Computed values

We ran PET-OMat-S (machine-learned potential) on Cr2MnPt3Ni2 (Cmmm) (remark: not the ground state; without LO-TO splitting) and found that its highest phonon wavenumber at q = 0 (without LO–TO splitting) is 241 cm⁻¹. When ZrSnPt2S8 (C2/m) is calculated with PET-OMat-S (machine-learned potential), the cell volume per atom is 22.3 A^3/atom. When GeTiO4 (P-421m) is calculated with DFT-PBEsol (remark: without LO-TO splitting), the highest phonon wavenumber at q = 0 (without LO–TO splitting) is 800 cm⁻¹. When rock-salt TaC (Fm-3m) is calculated with DFT-PBEsol, the lattice parameter a is 4.440 Å, the crystallographic density Dx is 14.64 g/cm³, the average distance from each atom to its closest neighbor is 2.220 Å, the smallest first-neighbour distance of tantalum is 2.220 Å and the distance from tantalum to the furthest atom in its first coordination sphere is 2.220 Å. Measurements on it find a = 4.45 Å and a density of 14.5 g/cm³ (fcc). We ran DFT-PBEsol on quartz (SiO2) (P3121) (-1% biaxial strain in the (0001) plane) and found that its cell volume per atom is 12.7 A^3/atom. In the lab, unstrained SiO2 (P3221) shows a volume of 12.56 Å³/atom (298 K, diffraction). When Pd3AlPb2Br2 (Imm2) (at 3 GPa) is calculated with rev-vdW-DF2, the cell volume per atom is 22.4 A^3/atom. We ran PET-OMat-S (machine-learned potential) on Sc8AlInN10 (P4/m) (+4.5% shear strain between [110] and [001]) and found that its energy relative to the unstrained structure is 10.94 meV per atom and its shearing stress (τ) is 6.845 GPa. When SnSSe (P63mc) (on the lattice of MoSSe) is calculated with DFT-r2SCAN (remark: doubtful), the D(E) averaged from about 0.2 eV below to about 0.2 eV above EF is 0.484 states/eV per atom. When ordered NiGe0.5Si0.5 (Pmc21) is calculated with PBE+rVV10L, the cell volume per atom is 12.9 A^3/atom. We ran Stillinger-Weber (force field) on an atomically thin sheet of MoSTe (+1.5% biaxial strain in its plane) (remark: without LO-TO splitting) and found that its highest phonon wavenumber at q = 0 (without LO–TO splitting) is 482 cm⁻¹. We ran DFT-PBEsol on CdGePSb (R3m) (on the lattice of CdGePAs) (remark: doubtful) and found that its D(E) averaged from about 0.2 eV below to about 0.2 eV above EF is 0.512 states/eV per atom. When Pt5NiGe3Si (Amm2) (+0.75% shear strain between [010] and [100]) is calculated with DFT-PBE, the D(E) averaged from about 0.2 eV below to about 0.2 eV above EF is 0.404 states/eV per atom, the energy relative to the unstrained structure is 0.137 meV per atom and the shearing stress (τ) is 0.372 GPa. When ordered W0.5Mo0.5N (P-6m2) (+2% biaxial strain in the (0001) plane) is calculated with BLYP, the D(E) averaged from about 0.2 eV below to about 0.2 eV above EF is 0.619 states/eV per atom, the mean Fermi velocity ⟨vF⟩ is 5.448 10⁵ m/s, the energy relative to the unstrained structure is 13.82 meV per atom and the mean in-plane normal stress in the tension-positive convention is 10.62 GPa. We ran DFT-PBEsol on BaCaSn2O6 (Imm2) and found that its cell volume per atom is 13.4 A^3/atom. When VAl3O6 (R3) is calculated with MACE-MPA-0 (machine-learned potential) (remark: without LO-TO splitting), the highest phonon wavenumber at q = 0 (without LO–TO splitting) is 675 cm⁻¹. We ran DFT-r2SCAN on Li2CdSnS4 (Pmn21) (+2.4% biaxial strain in the (001) plane) (remark: without LO-TO splitting) and found that its highest phonon wavenumber at q = 0 (without LO–TO splitting) is 379 cm⁻¹. When Ba3ZrNb2O9 (P-3m1) is calculated with DFT-PBEsol, the bulk modulus B0 is 178 GPa. We ran DFT-PBE on ZnSiPBi (R3m) (at 1 GPa) and found that its volumetric change is -1.991 %. We ran PBE+D3(BJ) on 1T-TiSe2 (-3.6% biaxial strain in the (0001) plane, other dimensions held) (remark: without LO-TO splitting) and found that its highest phonon wavenumber at q = 0 (without LO–TO splitting) is 338 cm⁻¹. We ran DFT-PBEsol on Ge7Si (P3m1) (+2% biaxial strain in the (0001) plane) and found that its cell volume per atom is 23.3 A^3/atom. When TiO2 (P3221) (-0.8% biaxial strain in the (0001) plane) is calculated with PBE0, the computed smallest direct gap is 5.917 eV. As measured, unstrained TiO2 (anatase, I41/amd) has a smallest direct gap of 3.98 eV (experiment quoted from earlier work). We ran DFT (LDA) on Sc3Fe2Si3 (Cmcm) (+1.12% shear strain between [100] and [010]) and found that its D(E) averaged from about 0.4 eV below to about 0.4 eV above EF is 0.643 states/eV per atom, its energy relative to the unstrained structure is 0.609 meV per atom and its shearing stress (τ) is 1.172 GPa. When ScBi2AlO6 (R3) is calculated with MACE-MPA-0 (machine-learned potential) (remark: doubtful: it relaxed to a cell whose proportions differ from the given one's by over 8%), the bulk modulus B0 is 24 GPa. We ran PET-MAD-S 1.6 (machine-learned potential) on WC-type MoN (P-6m2) (-2% uniaxial strain along [1-100]) and found that its energy relative to the unstrained structure is 4.077 meV per atom and its stress along the uniaxial loading direction (positive for tension) is -6.648 GPa.